We ran GW (G₀W₀@PBE) on NaNbO3 (sodium niobium oxide) (#160) and found that its computed band gap Eg is 3.85 eV. In the lab, NaNbO3 (Pbcm) shows a band gap of 3.78 eV (295 K, spectroscopic ellipsometry). When Ta2O5 (Pmm2) (+0.5% uniaxial strain along [001]) is calculated with vdW-DF-C09, the electron band mass is 0.55 m₀. When NbWMo2Se8 (#25) ((010) plane strained biaxially by -0.8%) is calculated with GFN1-xTB (tight binding), the density of electronic states g(E) within roughly 0.4 eV on either side of the Fermi level is 0.303 states/eV per atom, the total energy per atom referenced to zero strain is 1.131 meV/atom and the average in-plane stress (tensile positive) is -1.278 GPa. We ran PBEsol+D3(BJ) on B32 LiGa (with the lattice vectors of LiAl) (remark: without LO-TO splitting) and found that its ω_max(Γ) is 358 cm⁻¹. When Sb2Te3 (antimony(III) telluride) (#166) is calculated with PET-MAD-S 1.6+D3(BJ) (machine-learned potential), the atomic volume is 32.9 Å^3/atom. As measured, it has a volume of 31.24 Å³/atom (diffraction). We ran PBE on tetragonal Tl2201 (+4.5% uniaxial strain parallel to [110]) and found that its average strain perpendicular to the loading direction is -1.129 %. When rutile titania is calculated with r²SCAN (remark: doubtful: two programs disagree under PBEsol), the ε(0) is 483.9. As measured, it has a static permittivity of 114 (rutile, powder state). We ran PBEsol on B20 nickel monosilicide and found that its lowest ω_opt(Γ) (< 0 if imaginary) is 118.5 cm⁻¹. When TiSi5N8 (I-4) is calculated with GFN1-xTB (tight binding), the atomic volume is 10.4 Å^3/atom. We ran LDA on Ni4TiGeO8 (F-43m) (remark: not the ground state) and found that its net spin moment is 0.57 μ_B/atom. When γ-cuprous bromide (#216) is calculated with GFN1-xTB (tight binding), the bulk modulus B is 51 GPa. Experimentally, it has a bulk modulus of 38.7 GPa. When ScIn2YN4 (#156) ((11-20) plane strained biaxially by -1.5%) is calculated with PBEsol, the atomic volume is 15.3 Å^3/atom. When rutile germania (#136) is calculated with GW (G₀W₀@PBE), the computed lowest direct band-gap energy E_dir is 2.720 eV. Measurements on it find a band gap of 4.68 eV (rutile). We ran PBE on Fe5Pt3Ni2 (#123) and found that its density of electronic states g(E) within roughly 0.2 eV on either side of the Fermi level is 0.711 states/eV per atom, its electron spin polarization in an energy window around EF is -47.55 % and its largest atomic spin magnetic moment is 2.783 μ_B. When a sheet of WSeS (+2.25% uniaxial strain along a shortest lattice vector) is calculated with LAK, the computed band gap Eg is 1.72 eV. We ran LDA on α-beryllium chloride and found that its bulk modulus B is 15 GPa. We ran PBEsol on cubic STO ((110) plane strained biaxially by +1.6%) (remark: without LO-TO splitting) and found that its ω_max(Γ) is 527 cm⁻¹. Experimentally, unstrained SrTiO3 (cubic perovskite, Pm-3m) has a highest zone-centre phonon of 546 cm⁻¹ (earlier experimental reports). When ordered CsZnCl1.5Br1.5 (#187) (+2.4% biaxial strain in (10-10), no Poisson relaxation) is calculated with PBE, the electron band mass is 0.38 m₀. We ran RPBE on a free-standing 2D crystal of ordered In0.5Ga0.5S0.25Se0.75 (in-plane εxx = εyy = -0.75%) (remark: doubtful) and found that its EA is 3.66 eV. When MnFeCoNi5 (#25) is calculated with PBEsol, the computed band gap Eg is 0.00 eV. When insoluble anhydrite (calcium sulphate) ((100) plane strained biaxially by -0.5%) is calculated with PET-OMAD-S (machine-learned potential), the total energy per atom referenced to zero strain is 0.345 meV/atom and the average in-plane stress (tensile positive) is -0.875 GPa. When Pt (platinum) (#225) is calculated with PBE+rVV10L, the computed band gap Eg is 0.00 eV. In the lab, it shows a band gap of 0 eV (a metal, no gap). We ran PET-OMat-S (machine-learned potential) on ordered Ta0.5Nb0.5Ru3 (#123) and found that its atomic volume is 14.8 Å^3/atom. When 19H-SiC (P3m1) is calculated with PBEsol, the unit-cell edge length a is 3.080 Å, the unit-cell parameter c is 47.87 Å, the crystallographic density Dx is 3.216 g/cm^3, the nearest-neighbor distance averaged over all atoms is 1.886 Å, the shortest C–X distance (X in the first shell) is 1.885 Å and the distance from C to its farthest first-shell neighbor is 1.895 Å. As measured, it has a = 3.073, c = 47.75 Å (α, 19-layer). As measured, SiC (phase not stated) has a density of 3.17 g/cm³ (293 K).